Simulation summary

| Formula | Space group | Theory | Bulk modulus [GPa] | experimental value |
|---|---|---|---|---|
| Cd4S3O | Pm-3m | MACE-MPA-0 (machine-learned potential) | 83 | - |
| WMoSe3Te | C2/m | SevenNet-l3i5+D3(BJ) (machine-learned potential) | 51 | - |
| gallium(III) arsenide (GaAs) | - | DFT-PBEsol | 69 | bulk modulus = 74.7 GPa |
| monoclinic hafnium tantalum titanium silicide (Hf3TaTi4Si8) | Pm | PET-MAD-S 1.6 (machine-learned potential) | 146 | - |
| zinc-blende germanium carbide | - | r2SCAN+rVV10 | 198 | - |
| monoclinic Ga3AlSbPAs2 | Pm | DFT-PBEsol | 68 | - |
| rhombohedral MgZnSi2O6 | R3 | rigid-ion Morse (force field) | 194 | - |
| orthorhombic TiPN3 | Amm2 | DFT-PBE | 175 | - |
| monoclinic tungsten molybdenum silicide (W2MoSi6) | C2/m | DFT-PBE | 214 | - |
| Cd4ZnS3Se2 | R3m | DFT-PBEsol | 59 | - |
| monoclinic ruthenium nickel silicide (RuNiSi2) | P21 | DFT-PBEsol | 232 | - |
| orthorhombic ordered Hf0.5Ti0.5O2 | Pmc21 | MACE-MPA-0+D3(BJ) (machine-learned potential) | 89 | Hf0.5Ti0.5O2 (columbite-type (alpha-PbO2), disordered cations, Pbcn): bulk modulus = 147 GPa (ceramic, 300 K, high-pressure x-ray diffraction) |
| rhombohedral sodium zirconium molybdenum oxide (Na2ZrMoO6) | R3 | MACE-MPA-0 (machine-learned potential) | 100 | - |
| trigonal intermetallic Au2Cu2InSn3 | P3m1 | MACE-MPA-0 (machine-learned potential) | 71 | - |
| tetragonal intermetallic Fe3Co2Pt | P4/mmm | DFT-PBE | 193 | - |
| In3Ga3SbAs5 | Cm | DFT-PBEsol | 58 | - |
| trigonal ordered HgS0.5Se0.5 | P3m1 | PET-OMAD-S (machine-learned potential) | 54 | - |
| SnSi2Ge3 | Imm2 | DFT-PBEsol | 71 | - |
| Na2HF | P4/mmm | PW91 | 34 | - |
| cubic ordered Al0.75In0.25P | P-43m | GFN1-xTB (tight binding) | 69 | - |
| monoclinic In3Ga2Te3Se2 | C2/m | PET-MAD-S 1.6 (machine-learned potential) | 45 | - |
| fcc ruthenium metal | - | DFT-PBE | 308 | Ru (hcp, P63/mmc): bulk modulus = 320.8 GPa |
| monoclinic Hg2As3I | C2/c | DFT-PBE | 33 | - |
| monoclinic yttrium scandium nitride (YScN2) | C2/m | DFT-PBEsol | 186 | - |